Simulation summary

With HSE06+D3(BJ), we obtain for 2H-VTe2 a magnetic moment of 0.33 μB per atom. Calculations on PdMnSb4 (space group P2/m, monoclinic) (up-up-down-down spin configuration) with WC yield a magnetic moment of 0.00 μB per atom. Calculations on Al4Co5Ti (space group P4/mmm, tetragonal) (uniaxial strain ∥ [110]: +3%) with r2SCAN meta-GGA yield a magnetic moment of 0.17 μB per atom. With TASK, we obtain for AlGdH6 (space group R-3m, rhombohedral) a magnetic moment of 0.88 μB per atom. Calculations on Sn2PdGd (space group P4/nmm, tetragonal) with optPBE-vdW yield a magnetic moment of 1.76 μB per atom. With rMS-RPBEl, we obtain for AuCo8Hf3 (space group R3m, rhombohedral) a magnetic moment of 0.73 μB per atom. With HSE06 hybrid DFT, we obtain for Ru2Y2O7 pyrochlore (biaxially strained by -3% in the (001) plane, cell otherwise fixed) (remark: doubtful: the run may have ended in a false, metastable or unconverged electronic or spin state) a magnetic moment of 0.00 μB per atom. With HSEsol, we obtain for Ni2Fe2Co2Pd (space group Cm) (R3m order with 0% unlike pairs) (remark: doubtful: the cells may be in different spin or electronic states, so their differences needn't come from the stated change) a magnetic moment of 1.70 μB per atom. Calculations on D019 Fe3Ge (space group P6_3/mmc, hexagonal) (up-up-down-down spin configuration) with DFT (PBEsol) yield a magnetic moment of 0.00 μB per atom. In the lab, Fe3Ge (P63/mmc) shows a net moment of 1.64 μB/atom (give or take 0.09, at 5 K, by vibrating-sample magnetometry, on a polycrystal). With r2SCAN+rVV10, we obtain for FeSi2 (space group P6/mmm) a magnetic moment of 0.94 μB per atom. Calculations on FePt3B4 (space group Pmm2) with r2SCAN meta-GGA yield a magnetic moment of 0.21 μB per atom. Calculations on V2WFe2 (space group R-3m) with r2SCAN meta-GGA (remark: doubtful) yield a magnetic moment of 0.58 μB per atom. Calculations on Ni4RuTa (space group F-43m, cubic) with MS-B86bl yield a magnetic moment of 0.23 μB per atom. Calculations on Pd9MnTa2 (space group P4/mmm, tetragonal) with DFT (PBEsol) yield a magnetic moment of 0.41 μB per atom. With optB86b-vdW, we obtain for Co6NiGe4 (space group P3m1) a magnetic moment of 0.28 μB per atom. Calculations on UPSe (space group P4/nmm, tetragonal) (uniaxial strain ∥ [001]: +1.6%) with DFT-LDA yield a magnetic moment of 0.66 μB per atom. In the lab, unstrained UPSe (I4/mmm) shows a saturation moment per atom of 0.3433 μB (5 K, spontaneous moment from easy-axis magnetisation). Calculations on Ni3Fe2Co2 (space group Cm, monoclinic) (with the lattice vectors of Co2Pd2Ni3) with DFT (PBEsol) yield a magnetic moment of 1.53 μB per atom. With DFT (PBEsol), we obtain for Ni3PtFe4 (space group C2/m, monoclinic) a magnetic moment of 1.59 μB per atom. With r2SCAN0, we obtain for RhSeSO8 (space group Cm, monoclinic) a magnetic moment of 0.09 μB per atom. Calculations on Fe2Pt5Zn (space group I4/mmm) (spins alternating (100) planes) with r2SCAN meta-GGA yield a magnetic moment of 0.00 μB per atom. With DFT (PBEsol), we obtain for Ni2PtMnW2 (space group P4mm, tetragonal) (remark: not the ground state) a magnetic moment of 0.39 μB per atom. With DFT-LDA, we obtain for ZrCoMnSi2 (space group I-4m2, tetragonal) a magnetic moment of 0.00 μB per atom. Calculations on In2CuCoNi2 (space group P3m1, trigonal) ((0001) biaxial strain, ε = +3%) with r2SCAN meta-GGA yield a magnetic moment of 0.28 μB per atom. Calculations on Ni2UGe2 (space group I4/mmm, tetragonal) with SCAN+rVV10 yield a magnetic moment of 0.00 μB per atom.